zinc-blende ZnSe in F-43m, +1% uniaxial strain along [001] / PBE / m_h* (harmonic average over directions): 0.207 m0 / total energy per atom referenced to zero strain: 0.358 meV per atom / stress along the uniaxial loading direction (positive for tension): 0.484 GPa [expt.: unstrained ZnSe (F-43m): hole mass = 0.6 m_e (density-of-states)]
ordered AlP₀.₇₅As₀.₂₅ in R3m / revPBE (remark: doubtful: it includes the strain energy of another functional's geometry) / ΔH_f: -0.6 eV per atom
Heusler LuNi₂Sn / PBEsol / density of states within about 0.2 eV of the Fermi energy: 0.646 states/eV per atom / mean Fermi speed: 3.985 10⁵ m/s / Hill shear modulus: 46.89 GPa / VRH-averaged elastic modulus E: 126.0 GPa / second-order elastic constant C11: 186.8 GPa / second-order elastic constant C12: 107.9 GPa
rock-salt CaTe in Fm-3m, at 6 GPa / PBEsol+D3(BJ)+SOC / volume: 27 A^3/atom [expt.: CaTe (Fm-3m) at ambient pressure: volume = 31.93 Å³/atom (diffraction)]